First-principles data

chlorothiazide form I (C$_{7}$H$_{6}$ClN$_{3}$O$_{4}$S$_{2}$), +1.5% (001) biaxial strain by r2SCAN+D3(BJ)-ATM -> volume per atom 11.5 Å³ per atom [measured: unstrained C7H6ClN3O4S2 (P1): volume 11.34 Å³/atom (130 K, diffraction)]
Mn3Cu [Pmmn] by MACE-MPA-0 (machine-learned potential) -> volume per atom 11.9 Å³ per atom